Task: estimate the HSEsol result for a freestanding sheet of SnGe5O3Se3.
Answer: calculated electronic band gap 2.13 eV

Task: estimate the GGA-PBEsol result for a freestanding sheet of CdTiCl6 (under an in-plane biaxial strain of +1.6%) (remark: without LO-TO splitting).
Answer: highest-frequency Γ mode without LO–TO splitting 370 cm^-1

Q: What does GGA-PBEsol give for HfZrO4 (Cmmm) (-0.8% uniaxial deformation along [001])?
A: The E_strain is 0.986 meV per atom and the longitudinal stress in uniaxial tension (+) or compression (−) is -3.035 GPa.

Q: What does r²SCAN give for BaSrTi2O6 (Fm-3m) ((001) in-plane biaxial strain of +1.5%, no out-of-plane cell relaxation)?
A: The calculated electronic band gap is 2.12 eV.
Measurements on Ba0.5Sr0.5TiO3 (alloy, Pm-3m) find an optical gap of 3.2 eV (film, spin-coated at 8000 rpm on Si(100), annealed 850 C, reflectance Tauc plot).

Q: What does WC give for D03 Mg3La?
A: The enthalpy of formation is -0.13 eV per atom.
Experimentally, it has a formation enthalpy of -51.7 kJ/mol, or -0.134 eV/atom (DO3).

Task: estimate the DFT-LDA result for a sheet of InGaTe2 (remark: doubtful).
Answer: ionisation energy 5.39 eV

Task: estimate the PBEsol+D3 result for orthorhombic SiSe2 (-1.5% equibiaxial strain in (001)) (remark: doubtful: it relaxed to a cell whose proportions differ from the given one's by over 8%).
Answer: electron effective mass 0.45 m_e

Task: estimate the GGA-PBE result for HfTi2VS8 (Pmmm).
Answer: enthalpy of formation -1.10 eV per atom

Q: What does PBE+D3(BJ) give for BiSbSe4 (Cmcm)?
A: The calculated E_g^dir is 0.272 eV.

Q: What does GGA-PBE give for Na3ClI2 (P-3m1) (+3% equibiaxial strain in (0001))?
A: The total (electronic + ionic) dielectric constant is 9.5.

Q: What does PBE+D3(BJ) give for GaAlN2 (P3m1) (-2% equibiaxial strain in (0001))?
A: The electron effective mass is 0.25 m_e.

Q: What does r2SCAN+D3(BJ)-ATM give for HfSi3O8 (P2/m)?
A: The Voigt–Reuss–Hill shear modulus is 178.4 GPa, the Young's modulus (Voigt–Reuss–Hill average) is 444.2 GPa, the Poisson's ratio from the Hill-averaged bulk and shear moduli is 0.245, the polycrystalline P-wave velocity is 9.306 km/s and the polycrystalline transverse sound velocity is 5.410 km/s.

Task: estimate the SevenNet-l3i5 (machine-learned potential) result for Fe3Pd2 (P4/mmm).
Answer: cell volume per atom 13.5 Å3/atom

Task: estimate the PBE+D3 result for CuMg4As3 (P-6m2) (remark: doubtful: it includes the strain energy of another functional's geometry).
Answer: enthalpy of formation -0.26 eV per atom

Task: estimate the GGA-PBEsol result for cubic perovskite SrFeO3 (Pm-3m) (spins alternating (111) planes).
Answer: DOS within ~0.4 eV of E_F 0.383 states/eV per atom, highest spin moment of any atom 2.719 μB and energy relative to the ferromagnetically initialized state 291.1 meV per Fe atom
In experiments on SrFeO3 (cubic perovskite, Pm-3m), the ordered moment is 2.96 μB (single crystal, for Fe, 2 K, single-crystal neutron diffraction).

Task: estimate the GGA-PBEsol result for SrHg2CO (P3m1).
Answer: enthalpy of formation -0.13 eV per atom

Task: estimate the LAK result for CdHgSSe (P3m1) (at p = 4 GPa).
Answer: cell volume per atom 27.1 Å3/atom

Task: estimate the GFN1-xTB (tight binding) result for WS2 (P63/mmc) ((0001) in-plane biaxial strain of +2%, no out-of-plane cell relaxation) (remark: without LO-TO splitting).
Answer: highest-frequency Γ mode without LO–TO splitting 437 cm^-1
As measured, unstrained WS2 (P63/mmc) has a highest zone-centre phonon of 438.3 cm⁻¹ (powder, 300 K, infrared reflectance).

Q: What does SevenNet-l3i5 (machine-learned potential) give for monoclinic ZrO2 (+2.25% equibiaxial strain in (001))?
A: The cell volume per atom is 12.5 Å3/atom.
Experimentally, unstrained ZrO2 (P21/c) has a volume of 11.74 Å³/atom (diffraction).

Q: What does r²SCAN give for MgAl3B8 (C2/m)?
A: The E − E(Pmmm ordering) is 3.996 meV per atom.

Q: What does PBE0 give for SiGe (P-6m2) (+0.8% equibiaxial strain in (0001))?
A: The calculated electronic band gap is 1.64 eV.
In experiments on Si0.5Ge0.5 (alloy, amorphous), the optical gap is 1.43 eV (film, hydrogenated a-Si,Ge:H, about 50 at.% Ge, magnetron sputtered, Tauc plot).

Task: estimate the r2SCANh result for Cu2InGaO4 (P2/m).
Answer: calculated electronic band gap 1.70 eV

Q: What does GGA-PBE give for Fe2CoNi (P4/mmm) (+0.5% biaxial strain in the (001) plane)?
A: The DOS within ~0.2 eV of E_F is 1.197 states/eV per atom, the spin polarization near the Fermi level is -72.93 %, the highest spin moment of any atom is 2.822 μB, the E_strain is 0.235 meV per atom and the average in-plane normal stress (+ tensile, − compressive) is 0.593 GPa.

Task: estimate the GGA-PBE result for Fe3Pd (P-6m2).
Answer: DOS within ~0.2 eV of E_F 1.206 states/eV per atom, average band velocity magnitude at E_F 2.330 10⁵ m/s, spin polarization near the Fermi level -73.65 %, highest spin moment of any atom 2.730 μB, intraband plasma frequency ω_p (isotropic average) 5.426 eV and basal-plane Drude plasma energy ħω_p 5.729 eV

Q: What does GGA-PBE give for Ag2Li2Cl3Br (Pmm2)?
A: The electron effective mass is 0.37 m_e.

Q: What does mBJ give for Cd2ZnTe3 (Cm) (-0.5% uniaxial deformation along [001])?
A: The m_h* (harmonic average over directions) is 0.322 m_e.

Task: estimate the MACE-MPA-0 (machine-learned potential) result for Sr2HfPbO6 (I4/m).
Answer: lowest zone-center optical phonon frequency (negative if imaginary) -100.3 cm^-1

Task: estimate the GGA-PBEsol result for HfMnB (P-62m).
Answer: cell volume per atom 12.0 Å3/atom

Q: What does GGA-PBEsol give for SnSiGe2 (P3m1) (+0.75% equibiaxial strain in (0001))?
A: The calculated electronic band gap is 0.00 eV.

Q: What does PET-OMat-S (machine-learned potential) give for EuGaO3 (C2/m) (+1.6% uniaxial deformation along [100])?
A: The E_strain is 1.170 meV per atom and the longitudinal stress in uniaxial tension (+) or compression (−) is 1.596 GPa.

Q: What does HSEsol give for α-cristobalite SiO2 (P41212)?
A: The calculated electronic band gap is 7.36 eV.
As measured, SiO2 (quartz, P3121) has a band gap of 9.0 eV (approximate).

Task: estimate the GGA-PBEsol result for Pb2HfSnO6 (Pmm2) (+2.4% equibiaxial strain in (001)).
Answer: cell length a 4.195 angstrom, lattice parameter b 8.343 angstrom, length of lattice vector c 4.089 angstrom, mass density 9.370 g/cm^3, mean NN distance 2.148 angstrom and distance from oxygen to the closest atom in its first coordination shell 1.985 angstrom